Compound & Symmetry & System & Theory & Result & experiment \\
\hline
HoB12(110) slab & Fm-3m & another cut & r2SCAN & surface energy γ 3.01 J m-2 & - \\
KTaO3 & Fd-3m & - & r2SCAN & modulus of elasticity in shear 92 GPa; Young's modulus E 226 GPa & KTaO3 (Pm-3m): shear modulus = 124 GPa, Young's modulus = 316 GPa \\
Tl2Ga4Te9(110) slab & P4/m & - & r2SCAN & valence band maximum below the vacuum level 4.91 eV & - \\
CaPt3O7 & R-3 & - & HSE06 & computed bandgap 2.94 eV & - \\
hP6-WB2(21-30) slab & - & - & r2SCAN & electron work function 4.42 eV & - \\
SiO2 & I-42d & (100) surface & r2SCAN & valence band maximum below the vacuum level 8.66 eV & SiO2 (amorphous): ionisation energy = 9.4 eV \\
SiC3 & Pnnm & - & r²SCAN+rVV10, from the optical spectrum & conduction-electron plasma energy 3.96 eV & - \\
MgAl2SiP4 & Cm & - & r2SCAN & r2SCAN electronic dielectric constant 7.56 & - \\
CsPt9AgGeAs2 & Amm2 & - & r2SCAN & modulus of elasticity in shear 43 GPa; Young's modulus E 111 GPa & - \\
BaScInWO6 & F-43m & - & r2SCAN & E_form -2.71 eV/atom & - \\
Cs2RbBaBi4O12 & P4/mmm & - & r²SCAN+rVV10 & E_form -1.49 eV/atom & - \\
Li19Cu2Zn3Si8 & P-4 & - & PBEsol & modulus of elasticity in shear 42 GPa; Young's modulus E 98 GPa & - \\
NaInO2 & R-3m & - & HSE06 & computed bandgap 3.65 eV & band gap = 3.9 eV (rhombohedral delafossite, powder, diffuse reflectance spectroscopy) \\
ScSnTe & P4/nmm & - & r2SCAN & E_form -0.86 eV/atom & - \\
Ti2GeSi3 & C2221 & - & r²SCAN with the coupling to phonons & Sommerfeld coefficient γ (r2SCAN, SOC-corrected where applicable) 6.88 mJ/(mol K²) & - \\
Ta2Ru4ZnSn & R-3m & - & HSE06 & mean atomic volume 15.1 Å³ per atom & - \\
Ga2Al3BiSb3As(010) slab & P1 & - & r2SCAN & surface energy γ 0.66 J m-2 & - \\
Cu4Zn3Ga & Im-3m & - & r2SCAN & computed bandgap 0.00 eV & - \\
Sr3Ta2O8(101) slab & I41/a & - & r2SCAN & valence band maximum below the vacuum level 5.99 eV & - \\
KNbB2O6(010) slab & Pmn21 & - & r2SCAN & valence band maximum below the vacuum level 6.85 eV & - \\
Sc3ZrN3 & I-43m & - & r2SCAN & E_form -1.83 eV/atom & - \\
Sc7As3Se6 & P4/mmm & temperature: 300 & Boltzmann equation in r²SCAN & mean phonon Γ/ω (r2SCAN, 300 K) 1.0 %; fractional contribution of intermode tunnelling to κph at T = 300 K from the phonon Boltzmann equation in r2SCAN 8.78 % & - \\
HfNbCN & P4/mmm & spin-orbit: if heavy & Eliashberg theory (on r²SCAN's linear response, with PBEsol's spin-orbit correction) & Tc from the isotropic Eliashberg equations using r2SCAN with any SOC correction applied 14.8 K; anisotropic Eliashberg Tc (r2SCAN, with any spin-orbit correction) 15.2 K; electron-phonon coupling parameter λel-ph 1.00; logarithmically averaged phonon energy ħω_log 23.2 meV; Sommerfeld coefficient γ (r2SCAN, SOC-corrected where applicable) 6.58 mJ/(mol K²); intrinsic London penetration depth from r²SCAN, with any correction for spin-orbit coupling 37 nm & - \\
AlGe2Si2As & P3m1 & - & HSEsol & mean atomic volume 21.5 Å³ per atom & - \\
WC-type VN & - & - & phonons alone in PBEsol, at 300 K & electronic mean free path ℓ at T = 300 K 31.4 nm & - \\
AgGe2P3(310) slab & Cmc21 & - & r²SCAN+rVV10 & surface energy γ 0.71 J m-2 & - \\
Zn2GeP2Te & I-4m2 & - & r²SCAN+rVV10 & magnetization M 0.00 μ_B/atom & - \\
FeGaAl2O6 & R3 & - & r²SCAN+U & bulk modulus 237 GPa & - \\
InGaO3 & R-3 & - & HSE06 & computed smallest valence-to-conduction band separation at the same k-point 3.58 eV & InGaO3 (β-Ga2O3 type, C2/m): band gap = 3.3 eV (approximate) \\
TiTa10Nb3C7 & P3 & - & r2SCAN & E_form -0.68 eV/atom & - \\
Pb3Te2Se & P-3m1 & temperature: 900, bands: hse06, carriers: electrons, doping: 19 & perturbation theory (r²SCAN) & ε_inf specified in the AMSET settings 21.4 & - \\
NbW3(100) slab & Pm-3n & - & r2SCAN & surface energy γ 3.08 J m-2 & - \\